ordered In0.75Al0.25P in Pmm2
functional: r2SCAN
calculated band gap Eg: 1.57 eV
experiment: In0.75Al0.25P (alloy, P63mc): band gap 2.05 eV (nanostructure, 300 K, cathodoluminescence)

InGaAlBAs4 in I-4
functional: rev-vdW-DF2
calculated band gap Eg: 0.61 eV

Sc2MoB6 in P6/mmm
functional: HSE06
calculated band gap Eg: 0.00 eV

TaGe in Cmcm
functional: MS-B86bl
calculated band gap Eg: 0.00 eV

InSiTe3 in P-31m, under uniaxial strain of -2.4% in the [1-100] direction
functional: LDA (VWN)
calculated band gap Eg: 0.31 eV

GeSn3O8 in Pmmm
functional: r²SCANh
calculated band gap Eg: 2.45 eV

WAlB4 in P6/mmm
functional: HSE12s
calculated band gap Eg: 0.00 eV

BaSr4N2Se2 in C2/m, lattice fixed to that of BaSr4N2S2
functional: HSE06
calculated band gap Eg: 1.59 eV

RbCs2K2F5 in C2/m
functional: GW (G₀W₀@PBE)
calculated band gap Eg: 8.72 eV

SbS2 in P2_1
functional: HSE06+D3(BJ)
calculated band gap Eg: 1.58 eV

SrCaI3Br in C2/m
functional: HSE06+D3
calculated band gap Eg: 4.94 eV

WMn2Pt in P4/mmm, +1.6% uniaxial strain along [110]
functional: HSE06
calculated band gap Eg: 0.00 eV